Simulation summary

hexagonal zirconium monoxide (No. 189), P = 10 GPa
functional: mBEEF
mean atomic volume: 12 A^3/atom
measured: ZrO (Fm-3m) at ambient pressure: volume 12.33 Å³/atom (diffraction)

AgGaTe2 (Amm2), -1.6% uniaxial strain along [010]
functional: PET-MAD-S 1.6 (machine-learned potential)
mean atomic volume: 31 A^3/atom
measured: unstrained AgGaTe2 (I-42d): volume 29.51 Å³/atom (diffraction)

Cd5MgSe4Te2 (No. 156), uniaxial strain ε = +0.8% along [11-20]
functional: DFT (r2SCAN)
mean atomic volume: 31 A^3/atom

Nb2PdTe4 (No. 12)
functional: DFT (PBEsol)
mean atomic volume: 23 A^3/atom